* La2BiFeO6 (space group P-6m2): TPSS (remark: doubtful: it includes the strain energy of another functional's geometry) heat of formation -2.3 eV/atom
* ordered InTe0.5Se0.5 (space group Cm): PET-OMat-S+D3(BJ) (machine-learned potential) heat of formation -0.4 eV/atom
* TiW2N3 (space group I4/mmm): r2SCAN+SOC heat of formation -0.6 eV/atom
* CoZnTe2 (space group P-4m2): MACE-MPA-0 (machine-learned potential) heat of formation -0.1 eV/atom
* PbSnC2 (space group P-4m2): optB88-vdW heat of formation 1.1 eV/atom
* ordered Zr0.5Ti0.5Si (space group Pmc2_1): PET-OMat-S (machine-learned potential) heat of formation -0.8 eV/atom
* SrCaDySbO6 (space group F-43m): PBE heat of formation -2.5 eV/atom
* ordered KI0.75Cl0.25 (space group Pm-3m): PBE+D3 (remark: doubtful: it includes the strain energy of another functional's geometry) heat of formation -1.9 eV/atom
* Ga4Al2P5Sb (space group Cm): PBEsol heat of formation -0.4 eV/atom
* La2ScAlO6 (space group P4/mmm): PBE (remark: doubtful: it includes the strain energy of another functional's geometry) heat of formation -3.4 eV/atom
* LiMnF3 (space group R-3c): PBE (remark: not the ground state) heat of formation -2.6 eV/atom
* In3ScO6 (space group R32): PBEsol (remark: doubtful: it includes the strain energy of another functional's geometry) heat of formation -2.1 eV/atom
* Si7C9 (space group Pmm2): LDA (remark: doubtful: it includes the strain energy of another functional's geometry) heat of formation 0.9 eV/atom
* Sn2BiTaO6 (space group Fm-3m): r²SCAN (remark: doubtful: it includes the strain energy of another functional's geometry) heat of formation -1.6 eV/atom
* zinc-blende MgO: r²SCAN heat of formation -2.9 eV/atom; vs experiment: MgO (Fm-3m): formation enthalpy -601.7 kJ/mol (298 K, Kubaschewski thermochemical tables)
* CuGe2SnO5 (space group P3m1): PBE (remark: doubtful: it includes the strain energy of another functional's geometry) heat of formation -0.9 eV/atom
* Zr9Co7In14 (space group Fm-3m): PBE heat of formation -0.3 eV/atom
* GeSe2 (space group Fdd2): rev-vdW-DF2 heat of formation -0.2 eV/atom; vs experiment: GeSe2 (P21/c): formation enthalpy -102 kJ/mol (by combustion calorimetry in fluorine)
* SnReS3Se (space group P3m1): rev-vdW-DF2 heat of formation -0.3 eV/atom
* TaTiC2 (space group P4/mmm): PBE heat of formation -0.8 eV/atom
* CdCuO2 (space group P3m1): r²SCAN heat of formation -0.7 eV/atom
* Ga6PAs3Sb2 (space group Pmm2): r²SCAN (remark: doubtful: it includes the strain energy of another functional's geometry) heat of formation -0.3 eV/atom
* Mg3Zn2CdTe6 (space group P31m): MACE-MPA-0 (machine-learned potential) heat of formation -0.7 eV/atom
* Al2Ga2P3As (space group Pm): PBE heat of formation -0.5 eV/atom
* Ti2CrNiO6 (space group R3): PBE+U heat of formation -2.7 eV/atom
* Hf4InAlC2 (space group P-6m2): r²SCAN (remark: doubtful: it includes the strain energy of another functional's geometry) heat of formation -0.8 eV/atom
* NaCl-type SnS: PBE heat of formation -0.4 eV/atom; vs experiment: SnS (Pnma): formation enthalpy -100 kJ/mol (298 K)
* Cd2InGaAl2O8 (space group Pm): LDA (remark: doubtful: it includes the strain energy of another functional's geometry) heat of formation -2.2 eV/atom
* Bi3SbTe6 (space group R-3m): MACE-MPA-0+D3(BJ) (machine-learned potential) heat of formation -0.2 eV/atom
* ordered Si0.5Ge0.5 (space group I-4m2): MS2 (remark: doubtful: it includes the strain energy of another functional's geometry) heat of formation 0.4 eV/atom
* InMnO2 (space group Pna21): PBE+U heat of formation -1.6 eV/atom
* LiZnF3 (space group Pnma): PBE heat of formation -2.5 eV/atom